HSE06 gives Sr3SSe2 [P-3m1] a calculated smallest direct gap of 3.751 eV. r2SCAN gives Heusler ZrPd2Al [Fm-3m] (+1% biaxial strain in the (001) plane) a density of 8.262 g/cm³, a mean distance to the nearest neighbour of 2.786 Å, a shortest distance from Pd to its first shell of neighbours of 2.786 Å, a longest distance from Pd to its first shell of neighbours of 2.786 Å and a strain normal to the (001) plane of -1.539 %. HSE06 gives AlIn3O4 [Amm2] a highest zone-centre vibration of the computed cell of 657.4 cm⁻¹ and an energy of mixing from InO and AlO in the I4/mmm structure of -15.94 meV/atom. r²SCAN+D3(BJ)-ATM gives Zr5Mo [C2/m] (+2.4% biaxial strain in the (001) plane) a density of states within about 0.2 eV of the Fermi level of 1.269 states/eV per atom, an energy relative to the unstrained cell of 12.89 meV/atom and a mean in-plane stress, positive in tension of 3.818 GPa. LDA predicts that zinc indium selenide [P-42m, no. 111] has a calculated band gap of 0.72 eV. In the lab, ZnIn2Se4 (phase not stated) shows a band gap of 1.82 eV (single crystal, photoelectric measurements). r²SCAN+rVV10+SOC gives Ga2In2PAs3 [P3m1, no. 156] (+1.2% strain applied along the [0001] axis) a volume of 24.8 Å³/atom. DD-r²SCANH gives Ga2O3 [Pbcn] (+1% biaxial strain in the (100) plane) a calculated smallest direct gap of 5.362 eV. Measurements on unstrained Ga2O3 (β, C2/m) find a smallest direct gap of 4.9 eV (ARPES). PBEsol+D3(BJ) gives BeBaAsH [P3m1, no. 156] an energy of formation of -0.75 eV/atom. PBEsol gives Mo5Sc [C2/m, no. 12] (+0.75% (001) biaxial strain) (remark: without LO-TO splitting) a top optical phonon of 290 cm-1. PET-OMat-S (machine-learned potential) gives Rb2PdOSe [Imm2] (+3.6% shear strain between [010] and [001]) an energy relative to the unstrained cell of 0.566 meV/atom and a shear stress of 0.206 GPa. PBEsol predicts that Mg2SnTe3 [P-3m1] has an elastic constant C33 of 77.80 GPa, an elastic constant C44 of 33.72 GPa, a Poisson's ratio (Hill average) of 0.266, a longitudinal speed of sound in a polycrystal of 3.916 km/s, a transverse speed of sound in a polycrystal of 2.212 km/s and an elastic Debye temperature of 242.1 K. HSE06 predicts that manganese aluminum germanide [I4mm, no. 107] has a calculated band gap of 1.83 eV. Measurements on MnAlGe (P4/nmm) find a band gap of 0 eV (metallic, no gap). WC predicts that Zr2Pd2LiAg [Amm2] has an energy of formation of -0.41 eV/atom. HSE06 gives Sr2SiF8 [C2/m, no. 12] (+1% strain applied along the [001] axis) a volume of 14.4 Å³/atom. DD-RSH-CAM gives AlBN2 [P-4m2, no. 115] (-3% strain applied along the [100] axis) a calculated smallest direct gap of 5.242 eV. PET-OMAD-S (machine-learned potential) predicts that ordered Sc0.5In0.5N [R-3m, no. 166] has an elastic constant C44 of 82.30 GPa, a Poisson's ratio (Hill average) of 0.258, a longitudinal speed of sound in a polycrystal of 6.919 km/s, a transverse speed of sound in a polycrystal of 3.951 km/s and an elastic Debye temperature of 573.5 K. PBEsol gives Li4TeSeS4 [C2/m] a transverse speed of sound in a polycrystal of 2.192 km/s and an elastic Debye temperature of 276.6 K. RS-DDH gives zinc peroxide [Pa-3, no. 205] (+1% (001) biaxial strain) a calculated band gap of 5.36 eV. Experiment gives ZnO2 (Pa-3) a band gap of 4.5 eV (nanostructure, optical measurement). SOGGA11 gives HgPbSe2 [P3m1, no. 156] a lowest optical phonon at the zone centre (negative if imaginary) of 11.81 cm⁻¹. PBEsol gives Cu2CaBaAsP [C2/m, no. 12] a density of states within about 0.4 eV of the Fermi level of 0.186 states/eV per atom. PBEsol gives Sn2GeSi [P3m1] a volume of 27.6 Å³/atom. SevenNet-l3i5 (machine-learned potential) predicts that PbZrO4 [I-4m2, no. 119] has a bulk modulus of 138 GPa. r2SCAN gives WTaRh6 [P-6m2] a volume of 14.2 Å³/atom. HSE06 gives SnPb2CaTe4 [P2/m, no. 10] a calculated smallest direct gap of 0.915 eV.